Simulation summary

Crystal & Space group & System & Method & Average volume per atom [Å³ per atom] & lab value \\
\hline
PtCuAgZn & P4mm & - & DFT (r2SCAN) & 14.3 & - \\
LaBiSc2O6 & Imm2 & - & DFT-PBEsol & 13.0 & - \\
FePS & P2$_1$/c & - & DFT-PBEsol & 12.6 & - \\
VNb$_3$C$_2$N$_2$ & P3m1 & - & hybrid DFT (HSE06) & 10.4 & - \\
AlGa$_2$N$_3$ & Imm2 & - & PET-OMAD-S (machine-learned potential) & 11.1 & - \\
In$_2$GaTe$_3$ & P$\bar{3}$m1 & under biaxial strain of -2% in the (0001) plane & vdW-DF2 & 33.5 & - \\
anti-NiAs-type niobium nitride & - & +0.8% axial strain in the [0001] direction & DFT (LDA) & 10.3 & unstrained NbN (P63/mmc): volume = 10.55 Å³/atom (diffraction) \\
2H-YCuO2 & P63/mmc & -1.6% uniaxial strain along [0001] & DFT-PBEsol & 15.0 & - \\